Computed values

In experiments on the (110) surface of Mo (Im-3m), the work function is 4.95 eV ((110) face). With PBE, we obtain for the (110) surface plane of Mo (film thickness 4.4 Å) an E_vac − EF of 3.92 eV. With PBEsol, we obtain for the (001) surface plane of MoSi2-type CuHf2 (film thickness 5.6 Å) an E_vac − EF of 3.90 eV. With PBEsol, we obtain for the (11-20) surface plane of CoMn in P-6m2, no. 187 (film thickness 6.1 Å) (remark: doubtful) an E_vac − EF of 4.15 eV. Calculations on the (111) surface plane of L12 Ru3Nb (film thickness 4.5 Å) with PBEsol yield an E_vac − EF of 4.80 eV. Calculations on a (110) film of WGeSi (about 12 Å thick, with C for the outermost Ge) with PBE yield an E_vac − EF of 4.44 eV. With PBEsol, we obtain for a (001)-cut slab of RuCo (about 12 Å thick, with manganese in place of the outermost ruthenium) an E_vac − EF of 4.74 eV. With PBEsol, we obtain for the (10-10) surface of NiAs-type CrSb in P63/mmc (7.0 Å film) an E_vac − EF of 4.81 eV. Calculations on the (001) surface of WPt in Pmma (19.9 Å film) with PBE yield an E_vac − EF of 5.14 eV. Experimentally, FeB (Pnma) has a work function of 3.6 eV. With PBEsol, we obtain for the (001) surface of beta-FeB in Pnma (4.0 Å film) an E_vac − EF of 4.73 eV. In the lab, InSe (R3m) shows a work function of 4.5 eV ((001) face, XPS secondary-electron cutoff). With r2SCAN, we obtain for the (110) surface plane of B1 InSe (film thickness 8.4 Å) an E_vac − EF of 4.47 eV. With PBE, we obtain for the (100) surface of TaWMo in Fmm2 (6.4 Å film) an E_vac − EF of 3.98 eV. Calculations on a two-dimensional (2D) nanosheet of InSbTe3 in R3m, no. 160 (3-layer slab) with PBE+D3(BJ) (remark: doubtful) yield an E_vac − EF of 4.49 eV. Calculations on the (010) surface plane of Al4TaTi in Amm2, no. 38 (film thickness 3.9 Å) with PBEsol yield an E_vac − EF of 3.94 eV. Calculations on the point defect Sb_S in a sheet of Nb2CS2 (7.14% Sb doping) with PBEsol (remark: doubtful) yield an E_vac − EF of 5.61 eV. With PBE, we obtain for the (001) surface plane of Cu2Ni in Immm, no. 71 (film thickness 11.2 Å) an E_vac − EF of 4.59 eV. With PBEsol, we obtain for the (100) surface of ZrTiSi2 in Pmn21 (5.6 Å film) an E_vac − EF of 3.94 eV. Calculations on the (001) surface plane of MnS in Fm-3m, no. 225 (film thickness 14.9 Å) with PBEsol (remark: not the ground state) yield an E_vac − EF of 4.13 eV. With PBE+D3(BJ), we obtain for a two-dimensional (2D) nanosheet of SbNbSe4 in P2/m, no. 10 (2-layer slab) an E_vac − EF of 5.23 eV. With r2SCAN, we obtain for the (001) surface plane of η-Sn4Au in Ccce, no. 68 (film thickness 6.5 Å) an E_vac − EF of 4.15 eV. Calculations on the (100) surface plane of ZrCo2Si2 in I4/mmm, no. 139 (film thickness 3.7 Å) with PBEsol yield an E_vac − EF of 4.72 eV. With PBE, we obtain for the (100) surface of Li2AuNiO4 in I-4m2 (10.8 Å film) an E_vac − EF of 4.98 eV. With PBEsol, we obtain for a (010)-cut slab of PbIn (approx. thickness: 10 Å, orientation: {110} (parent cubic basis), substitution: Tl for outermost In) an E_vac − EF of 3.79 eV. With LDA, we obtain for the (100) surface plane of Al2CuCo in Pmn21, no. 31 (film thickness 6.2 Å) an E_vac − EF of 4.76 eV. With PBEsol, we obtain for the (110) surface plane of ordered Sc0.5In0.5N in P4/mmm, no. 123 (film thickness 6.8 Å) an E_vac − EF of 3.90 eV.